Computed values

compound; symmetry; system; method; remark; result; measured
LiTlSnP2; P-4m2; -; SCAN; -; calculated E_gap 0.00 eV; -
InN; -; -; DFT-PBE; -; "shear modulus (VRH average) 52.41 GPa; VRH Young's modulus 137.4 GPa; single-crystal elastic constant C11 198.5 GPa; single-crystal elastic constant C12 93.29 GPa; single-crystal elastic constant C13 75.84 GPa; single-crystal elastic constant C33 205.1 GPa"; "C12 = 104 GPa (wurtzite, 300 K); InN (P63mc): C11 = 225 GPa (film, grazing-incidence inelastic x-ray scattering), C13 = 108 GPa (film, grazing-incidence inelastic x-ray scattering), C33 = 265 GPa (film, grazing-incidence inelastic x-ray scattering)"
ordered Ba₀.₅Sr₀.₅F₂; No. 123; -; PET-MAD-S 1.6 (machine-learned potential); -; formation energy -4.23 eV/atom; -
CMo₄N₅Ta₂; No. 156; biaxial ε∥ = +1%, (0001) plane; MACE-MPA-0 (machine-learned potential); -; "E_strain 3.845 meV/atom; average in-plane stress (tensile positive) 5.736 GPa"; -
Be₄GaRe; No. 216; -; MACE-MPA-0 (machine-learned potential); -; average volume per atom 9.7 Å3/atom; -
Hg₂Th; No. 194; -3.6% biaxial (101̄0) strain at constant perpendicular cell length; DFT-r2SCAN; without LO-TO splitting; maximum zone-center phonon frequency (no LO-TO splitting) 150 1/cm; -
CrNi₂O₅; No. 63; -; PBE+U; -; "unit-cell parameter a 3.787 Å; b-axis lattice constant 9.617 Å; c-axis length 9.573 Å"; -
wurtzite BN; -; -; GW (G0W0@PBE); -; calculated lowest direct band-gap energy E_dir 10.36 eV; BN (hexagonal (h-BN), P63/mmc): smallest direct gap = 6.4 eV (film, 300 K, photocurrent spectroscopy)
GaN; -; +3% biaxial (0001) strain at constant perpendicular cell length; DFT-PBEsol; without LO-TO splitting; maximum zone-center phonon frequency (no LO-TO splitting) 639 1/cm; unstrained GaN (P63mc): highest zone-centre phonon = 692 cm⁻¹ (300 K, inelastic x-ray scattering)
MgMo₂Nb; No. 10; -; DFT-r2SCAN; -; "DOS near EF (about ±0.2 eV) 0.677 states/eV per atom; average band velocity magnitude at EF 4.182 10⁵ m/s"; -
Ba₂ClP; No. 166; uniaxial strain ε = +4.5% along [11̄00]; DFT-PBE; without LO-TO splitting; maximum zone-center phonon frequency (no LO-TO splitting) 215 1/cm; -
MgF2; Imma; started as C2/m; DFT-PBE; -; total (electronic + ionic) dielectric constant 3.5; MgF2 (phase not stated): static permittivity = 5.5 (radar frequency)
InN₂Tl; No. 156; -; PBE0; -; calculated lowest direct band-gap energy E_dir 0.820 eV; -
HfZrTi2O8; P2; -; TPSS; doubtful; conduction-band effective mass 3.64 m₀; -
Cd₄GdPd₂; No. 136; -; PBE+U; -; "unit-cell parameter a 8.429 Å; c-axis length 4.292 Å"; -
FFe₄O₅Rb; No. 12; -; PBE+U; -; "unit-cell parameter a 5.652 Å; b-axis lattice constant 5.672 Å; c-axis length 8.635 Å; conventional unit cell angle β 90.40 deg"; -
KSrNbTaO6; F-43m; -; MACE-MPA-0 (machine-learned potential); -; softest optical mode frequency at q = 0 (negative if unstable) 48.32 1/cm; -
AgNiSi₄; No. 123; -; SevenNet-0 (machine-learned potential); -; formation energy 0.02 eV/atom; -
IrO₄Rh; No. 65; pressure: 12 GPa; DFT-PBEsol; -; DOS near EF (about ±0.2 eV) 0.476 states/eV per atom; -
GaAl2N3; Cm; -; DFT-PBEsol; -; average volume per atom 10.8 Å3/atom; -
ordered InSe₀.₇₅S₀.₂₅; No. 156; -; PBE+D3+SOC; -; calculated lowest direct band-gap energy E_dir 0.527 eV; -
ordered RuCl₁.₅Br₁.₅; No. 38; biaxial ε∥ = +2.4%, (001) plane; rVV10; -; average volume per atom 25.4 Å3/atom; -
Ga3Al3As5Sb; Cm; +2% biaxial strain in the (001) plane, other dimensions held; mBJ; -; hole conductivity effective mass (directional harmonic mean) 0.231 m₀; -
AuErNi₄; No. 216; -; DFT-PBEsol; -; net magnetization 0.62 Bohr magnetons per atom; -
Li₃NbS₄; No. 215; -; BLYP; -; incompressibility 10 GPa; -
CuIn₃Ni₂; No. 65; -; PET-OMat-S (machine-learned potential); without LO-TO splitting; maximum zone-center phonon frequency (no LO-TO splitting) 232 1/cm; -
HfSe₂; No. 205; -; optB88-vdW; -; average volume per atom 24.1 Å3/atom; -
rocksalt CuO; -; at the lattice parameters of NiO; PET-OMat-S (machine-learned potential); -; "shear modulus (VRH average) 12.97 GPa; VRH Young's modulus 37.89 GPa; single-crystal elastic constant C11 172.4 GPa; single-crystal elastic constant C12 155.9 GPa; single-crystal elastic constant C44 17.60 GPa; Poisson's ratio (Hill) 0.461"; unstrained CuO (C2/c): shear modulus = 47 GPa (polycrystal, measured elastic data extrapolated to full density), Young's modulus = 125 GPa (polycrystal, measured elastic data extrapolated to full density), Poisson's ratio = 0.31 (polycrystal, measured elastic data extrapolated to full density)
Co₃PTa₂; No. 194; -; DFT-PBE; -; net magnetization 0.00 Bohr magnetons per atom; -
AlAsBN; No. 187; pressure: 1.5 GPa; PET-OMAD-S+D3(BJ) (machine-learned potential); without LO-TO splitting; maximum zone-center phonon frequency (no LO-TO splitting) 959 1/cm; -
O₆SnSr₂Zr; No. 225; -; rVV10; doubtful; hole conductivity effective mass (directional harmonic mean) 1.208 m₀; -
PbCuOF; P4/nmm; -; DFT-PBE; -; formation energy -1.03 eV/atom; -